Computed values

AgLi₃H₈N₄ (space group I4̄), -1.5% biaxial strain in the (001) plane | DFT (PBEsol) | electron effective mass m*: 0.52 m0
fluorite TiO₂ (space group Fm3̄m) | DFT (PBE) (remark: doubtful) | lowest zone-center optical phonon frequency (negative if imaginary): -63.62 cm⁻¹
H-phase Ti₂CS | DFT (PBEsol) | mean atomic volume: 12.1 Å3/atom; vs measured: volume 12.49 Å³/atom (diffraction)
VNbN₂ (space group P3̄m1) | MACE-MPA-0 (machine-learned potential) | mean atomic volume: 9.9 Å3/atom
β-quartz GeO₂ | DFT (PBEsol) | mean atomic volume: 16.7 Å3/atom; vs measured: GeO2 (P42/mnm): volume 9.26 Å³/atom (diffraction)
ordered Sn₀.₅Si₀.₅O₂ (space group C2), +3% uniaxial strain along [001], other dimensions held | MACE-MPA-0 (machine-learned potential) | total energy per atom referenced to zero strain: 2.714 meV atom⁻¹ | stress along the uniaxial loading direction (positive for tension): 1.550 GPa
cubic double perovskite Ba₂BiTaO₆ | HSE06@PBE | calculated minimum direct energy gap: 3.784 eV; vs measured: Ba2BiTaO6 (R-3): band gap 3.2 eV (film, 40 nm, optical absorption)
Ge₅HfN₈ (space group Pm) | PET-OMat-S (machine-learned potential) | bulk modulus: 150 GPa
KFeSe₂ (space group C2/c), +3% biaxial strain in the (001) plane | PET-OMat-S (machine-learned potential) (remark: not the ground state) | mean atomic volume: 29.4 Å3/atom
CoSi (space group Pmmn) | DFT (PBE) | net magnetic moment μ: 0.18 μB/atom
MoS2, sheet | DFT (PBE) | lowest zone-center optical phonon frequency (negative if imaginary): 276.9 cm⁻¹
AlAsO4 (space group I-4) | HSE03 | calculated minimum direct energy gap: 6.008 eV